{"formula": "α-tetraphosphorus trisulfide", "sg": "Pnma, no. 62", "xc": "MACE-MPA-0 (a learned potential that was trained on PBE), at its own relaxed structure and not DFT's", "formation energy from the elements [eV/atom]": -0.16, "measured": "formation enthalpy = -37 kcal/mol (298 K)"}
{"formula": "BiSbTeSe2", "sg": "R3m", "xc": "PBE+D3", "formation energy from the elements [eV/atom]": -0.30}
{"formula": "VCu2RbS4", "sg": "Ama2, no. 40", "xc": "r2SCAN+D3", "formation energy from the elements [eV/atom]": -0.96}
{"formula": "C15 Ir2Lu", "xc": "optB88-vdW", "formation energy from the elements [eV/atom]": -0.84}
{"formula": "scheelite SrWO4", "sg": "I41/a", "xc": "PBE+U", "formation energy from the elements [eV/atom]": -2.79, "measured": "formation enthalpy = -1639 kJ/mol (298 K, Barin's thermochemical tables)"}
{"formula": "hexagonal P4O10", "sg": "R3c", "xc": "r2SCAN0", "formation energy from the elements [eV/atom]": -2.13, "measured": "formation enthalpy = -713.2 kcal/mol (hexagonal (H form), 298 K)"}
{"formula": "SnGaKSe4", "sg": "I222, no. 23", "xc": "vdW-DF2", "formation energy from the elements [eV/atom]": -0.69}
{"formula": "rock-salt gadolinium monoarsenide", "xc": "optB86b-vdW", "formation energy from the elements [eV/atom]": -1.59, "measured": "formation enthalpy = -74.4 kcal/mol (NaCl structure)"}
{"formula": "triclinic CuWO4", "sg": "P-1", "xc": "r2SCAN+D4", "formation energy from the elements [eV/atom]": -1.82, "measured": "formation enthalpy = -1105 kJ/mol, or -1.9088 eV/atom (298 K)"}
{"formula": "BN", "sg": "F-43m", "xc": "DFT-r2SCAN", "formation energy from the elements [eV/atom]": -1.32, "measured": "formation enthalpy = -266.1 kJ/mol (cubic (c-BN), 298 K)"}
{"formula": "NbNi3", "sg": "Pmmn", "xc": "revPBE", "formation energy from the elements [eV/atom]": -0.30, "measured": "formation enthalpy = -130 kJ/mol (give or take 0.049, by calorimetry)"}
{"formula": "cubic cesium lead trichloride", "sg": "Pm-3m, no. 221", "xc": "PBE0", "formation energy from the elements [eV/atom]": -1.63}